First-principles data

crystal, symmetry, system, theory, remark, result, measured
Cr₈Ru, I4/mmm, -, r2SCAN, -, volume per atom 11.6 Å3/atom, -
C₂I₄O₂Pt₂, C2/c, "biaxial ε_∥ = -2.25%, (001) plane", r²SCAN+D3(BJ), -, maximum first-shell bond length around platinum 1.845 Å, -
C20H10N4S2, P-1, at 3 GPa, r²SCAN+D3(BJ), -, maximum first-shell bond length around hydrogen 1.081 Å; relative change in volume ΔV/V_0 -13.19 %, -
RbTlSc₂Te₄, P-6m2, -, HSE06, -, elastic stiffness constant C33 61.44 GPa; elastic stiffness constant C44 19.94 GPa; Hill-averaged Poisson ratio 0.255; longitudinal wave velocity of the polycrystalline aggregate 3.252 km/s; polycrystalline shear wave velocity 1.865 km/s; Θ_D (elastic) 192.4 K, -
Ga₄SbAs₃, Cm, -, r²SCAN+SOC, -, volume per atom 24.2 Å3/atom, -
HfTi₃S₈, C2/m, -, SCAN, -, calculated bandgap 0.00 eV, -
Bi3SbSeTe5, R3m, "+3% biaxial strain in the (0001) plane, other dimensions held", rev-vdW-DF2, doubtful: the gap is so narrow that the bands may be inverted, hole eff. mass (directional harmonic avg.) 0.168 m₀, -
C6H10Cl4N4Pt, P-1, at 3 GPa, r²SCAN+D3(BJ), -, calculated bandgap 2.58 eV, -
yttrium monoselenide, P6₃mc, -, SevenNet-l3i5 (machine-learned potential), doubtful: it relaxed to a cell whose proportions differ from the given one's by over 8%, Θ_D (elastic) 163.1 K, -
36H-silicon carbide, -, [0001] axis strained uniaxially by +4.5%, PBEsol, -, E_strained − E_unstrained 32.72 meV per atom; σ_uniaxial (tensile > 0) 21.89 GPa, -
PdAuAg₂Sn₆, P2, -, MACE-MPA-0 (machine-learned potential), -, ΔE_f -0.09 eV/atom, -
Ca2In, Pnma, +1% biaxial strain in the (001) plane, optB88-vdW, -, volume per atom 31.9 Å3/atom, unstrained Ca2In (Pnma): volume = 32.53 Å³/atom (diffraction)